1. SrFeCr2O8 (space group P-3m1), +1% uniaxial strain along [11-20]: DFT (PBEsol) V/N 14.0 Å³/atom
2. NbRu3O8 (space group C2/m), at 5 GPa: r2SCAN meta-GGA V/N 10.7 Å³/atom
3. PbTi3O7 (space group P21/m), -3% uniaxial strain along [010]: r2SCAN meta-GGA V/N 12.1 Å³/atom
4. Au3Si (space group Pm-3m): HSE06 hybrid DFT V/N 17.0 Å³/atom
5. CsAgAu2Se2 (space group C2/m), +0.8% biaxial strain in the (001) plane: DFT (PBEsol) V/N 30.6 Å³/atom
6. α-MoGe2: HSE12 V/N 15.4 Å³/atom [experimental value: volume = 15.65 Å³/atom (diffraction)]
7. NbW2Mo4 (space group C2/m), +1.6% uniaxial strain along [001]: PET-MAD-S 1.6 (machine-learned potential) V/N 16.2 Å³/atom
8. SrNiS2O (space group Cmcm): r2SCAN meta-GGA V/N 17.1 Å³/atom
9. Ga2BPAs2 (space group Imm2): HSE06 hybrid DFT V/N 18.5 Å³/atom
10. C4H20Al4Cl2P2O6 (space group P-1): SevenNet-l3i5+D3(BJ) (machine-learned potential) V/N 10.7 Å³/atom
11. SbInF6 (space group R-3), -0.75% biaxial strain in the (0001) plane: DFT (PBEsol) V/N 17.0 Å³/atom
12. In2GaP2As (space group Imm2): PET-OMat-S (machine-learned potential) V/N 25.5 Å³/atom
13. BaIrGe (space group P4/nmm): HSE06 hybrid DFT V/N 29.1 Å³/atom
14. GeBi2Sb2Te7 (space group P-3m1), -0.75% uniaxial strain along [11-20]: rev-vdW-DF2 V/N 32.4 Å³/atom
15. Ba4Cu4TeSSe4 (space group P-1): r2SCAN meta-GGA V/N 25.9 Å³/atom
16. Hf4NbMoN6 (space group Amm2): HSE06 hybrid DFT V/N 11.1 Å³/atom